First-principles data

[r²SCANh] MgO (magnesium monoxide): calculated minimum direct band gap = 6.64 eV, density = 3.63 g/cm³, energy above the lowest-energy combination of other phases = -1589 meV per atom [experiment: band gap 7.7 eV (rock salt), density 3.579 g/cm³ (single crystal, 298 K)]
[HSE06] Cd4BeS5 (space group I-4): calculated minimum direct band gap = 2.64 eV, calculated Eg (with SOC) = 2.61 eV
[r2SCAN] Al2GeS (space group I-42d): calculated minimum direct band gap = 1.84 eV
[HSE06] MgGa2GeN4 (space group Pmn2_1): calculated minimum direct band gap = 3.64 eV, calculated Eg (with SOC) = 3.64 eV, density = 5.27 g/cm³, energy above the lowest-energy combination of other phases = 3 meV per atom
[HSE06] scheelite-type CaZnF4: calculated minimum direct band gap = 7.76 eV
[HSE06] α-gallium sesquioxide: calculated minimum direct band gap = 4.87 eV, calculated Eg (with SOC) = 4.62 eV [experiment: smallest direct gap 5.3 eV (α (corundum)), band gap 5.1 eV (α, corundum)]
[HSE06] ordered CdTe0.5Se0.5 (space group P-4m2): calculated minimum direct band gap = 1.35 eV
[HSE06] SrAgO2 (space group C2/m): calculated minimum direct band gap = 1.64 eV, calculated Eg (with SOC) = 1.54 eV
[HSE06+D3] ordered CuGaTe1.5Se0.5 (space group C2): calculated minimum direct band gap = 1.51 eV, calculated Eg (with SOC) = 1.32 eV, density = 6.07 g/cm³, energy above the lowest-energy combination of other phases = 10 meV per atom
[HSE06] Li3PS4 (lithium tetrathiophosphate) (space group I-42m): calculated minimum direct band gap = 4.05 eV
[HSE06+D3] Cd(NO3)(OH)·H2O (space group Pbca): calculated minimum direct band gap = 5.29 eV, calculated Eg (with SOC) = 5.28 eV, density = 3.31 g/cm³, energy above the lowest-energy combination of other phases = -9 meV per atom
[HSE06] AgCuIn2Se4 (space group I-4): calculated minimum direct band gap = 0.82 eV, calculated Eg (with SOC) = 0.74 eV [experiment: AgCuIn2Se4 (alloy, I-42d): band gap 1.09 eV (film, 300 K, optical transmission), band gap 1.14 eV (film, optical absorption)]